Simulation summary

- Cs4LiTiO4 (I-4), (310) surface: DFT (PBE) surface energy 0.0 J/m^2
- AlSe (aluminum monoselenide) (R3m, rhombohedral): r2SCAN+rVV10 interlayer sliding barrier 1.05 meV/Å², sliding energy barrier (higher value if there are two interlayer gaps) 1.05 meV/Å²
- Br1 In1 Te1 (P21/c, monoclinic): r2SCAN+rVV10 net magnetic moment μ 0.0 μB per atom
- spinel lithium molybdate: DFT (r2SCAN) self-trapping energy E_ST of a hole 0.61 eV, hole polaron level above the VBM 1.63 eV
- 20 µm of 4H-B2AsP, doped to 7e15 cm⁻³: VASP (mBJ) breakdown voltage 600 V, E_max at breakdown 1.23 MV/cm, E(α_n = 10⁴ cm⁻¹) 1.41 MV/cm
- Cu1 Rh2 (Pmmn, orthorhombic): DFT (PBEsol) volume per atom 13 Å³ per atom
- La3 N4 Th1 (R3m, rhombohedral): DFT (r2SCAN) net magnetic moment μ 0.0 μB per atom
- Ba1 Ca2 La1 Si2 (P4/nmm, tetragonal): DFT (PBE) formation enthalpy -0.4 eV atom⁻¹
- Cu (Fm-3m): DFT (PBE) crystal density 8.83 g/cc, cohesive energy 3.52 eV atom⁻¹, electronic density of states at the Fermi level N(E_F) 0.31 per eV per atom; vs experimental value: density = 8.9 g/cm³ (fcc, 298 K), cohesive energy = 3.51 eV per atom (with the zero-point energy taken out)
- titanium tin carbide MAX phase: DFT (r2SCAN) volume per atom 15 Å³ per atom
- B2 osmium monosilicide: DFT (PBE) crystal density 14.00 g/cc, E_hull (compound itself excluded from the hull) 34 meV per atom, cohesive energy 6.81 eV atom⁻¹, electronic density of states at the Fermi level N(E_F) 0.15 per eV per atom; vs experimental value: density = 13.98 g/cm³ (CsCl type)
- MgIn (P4/mmm), (110) surface: RPBE RPBE adsorption energy of H 0.32 eV, RPBE-calculated adsorption energy E_ads for CO -0.22 eV, E_ads(H) − E_ads(CO) (RPBE) 0.54 eV
- Co1 K1 S2 (P-3m1, trigonal): r2SCAN+rVV10 theoretical bandgap energy 1.3 eV
- Ag2 Ba4 Pd1 Rh1 (10-2) surface (Pm, monoclinic): DFT (r2SCAN) surface energy 0.5 J/m^2
- K2 Pt1 S2 (Immm, orthorhombic): hybrid DFT (HSE06) theoretical bandgap energy 2.4 eV
- B2 Er1 Rh3 (P6/mmm, hexagonal): DFT (r2SCAN) formation enthalpy -0.8 eV atom⁻¹
- Cs2NaHoCl6 (Fm-3m): hybrid DFT (HSE06) (remark: 4f levels left out) theoretical bandgap energy 6.6 eV
- chalcopyrite CuBSe2 (I-42d, tetragonal): an optimally tuned hybrid with spin-orbit coupling theoretical bandgap energy 2.5 eV
- Gd1 Ge1 Pt3 (P4mm, tetragonal): DFT (r2SCAN) net magnetic moment μ 0.0 μB per atom
- Ca3 Ni6 Y1 (Amm2, orthorhombic): DFT (r2SCAN) net magnetic moment μ 0.0 μB per atom
- GaN: the GaN(10−10) surface with 1 Mg and 1 O added, structure 788b47: our DFT code (PBEsol) energy change from the start -0.27 eV
- BAs (R3m), Be on B's site: a hydrogen-like model (on r2SCAN's band mass) acceptor level above the VBM 0.06 eV, energy separation between the deepest defect level and the nearest band edge 0.06 eV
- Ba3 N1 Pt1 (P21/c, monoclinic): r2SCAN+rVV10 net magnetic moment μ 0.0 μB per atom
- Ag2PdTiO6 (C2/m): hybrid DFT (HSE06) theoretical bandgap energy 1.6 eV